MgLiKTe₂ (space group P3m1, #156) | r²SCAN | shear modulus G 15 GPa | Young's modulus 37 GPa
LaGe (space group Cmcm, #63) | r²SCAN | shear modulus G 36 GPa | Young's modulus 91 GPa
Ta₃CrSe₆ (space group P6₃22, #182) | r²SCAN | shear modulus G 56 GPa | Young's modulus 133 GPa
AlPt₄Ni₃ (space group I4/mmm, #139) | r²SCAN | shear modulus G 92 GPa | Young's modulus 242 GPa
Y4Ga2O (space group P21/m) | r²SCAN | shear modulus G 31 GPa | Young's modulus 79 GPa
Pt₇Ge (space group Fm3̄m, #225) | GGA-PBEsol | shear modulus G 57 GPa | Young's modulus 158 GPa
Pd₅Ti (space group Cmmm, #65) | r²SCAN | shear modulus G 70 GPa | Young's modulus 188 GPa
Mo₄Ti₃RhCu₂₄Se₃₂ (space group I4̄2m, #121) | r²SCAN | shear modulus G 19 GPa | Young's modulus 48 GPa
CdPb₂TeO₆ (space group C2/c, #15) | r²SCAN | shear modulus G 38 GPa | Young's modulus 102 GPa
Sn₂Ni₂TiSc (space group R3m, #160) | r²SCAN | shear modulus G 57 GPa | Young's modulus 148 GPa
β-VLi₃O₄ | r2SCAN+rVV10 | shear modulus G 36 GPa | Young's modulus 93 GPa
IrGeAs (space group P21/c) | r²SCAN | shear modulus G 113 GPa | Young's modulus 276 GPa
Ag₅Y₄La (space group P4/mmm, #123) | r²SCAN | shear modulus G 27 GPa | Young's modulus 73 GPa
NiFeV₆ (space group Pm3̄, #200) | r²SCAN | shear modulus G 107 GPa | Young's modulus 273 GPa
LaNb2Ge2 (space group I4/mmm) | r²SCAN | shear modulus G 51 GPa | Young's modulus 133 GPa
RhSmSr₃O₆ (space group R3̄c, #167) | r²SCAN | shear modulus G 63 GPa | Young's modulus 160 GPa
Fe₁₁O₁₂ (space group P1̄, #2) | r2SCAN+U+rVV10 | shear modulus G 69 GPa | Young's modulus 184 GPa
Bi₃TlO₄Cl₂ (space group P4/mmm, #123) | r2SCAN+rVV10 | shear modulus G 27 GPa | Young's modulus 71 GPa
TiGeO₄ (space group Cmmm, #65) | r²SCAN | shear modulus G 134 GPa | Young's modulus 338 GPa
La3Zn2 (space group I4/mmm) | r²SCAN | shear modulus G 24 GPa | Young's modulus 59 GPa
AlGd₃O₆ (space group Cmc2₁, #36) | r2SCAN+rVV10 | shear modulus G 66 GPa | Young's modulus 173 GPa
rock-salt PaAs | r2SCAN+rVV10 | shear modulus G 64 GPa | Young's modulus 165 GPa
T1-Mo₅Si₃ | GGA-PBEsol | shear modulus G 130 GPa | Young's modulus 335 GPa; vs expt.: shear modulus 126 GPa (single crystal, average of single-crystal elastic constants), Young's modulus 323 GPa (single crystal, average of single-crystal elastic constants)
CoBa₂F₆ (space group Cmce, #64) | r²SCAN | shear modulus G 30 GPa | Young's modulus 78 GPa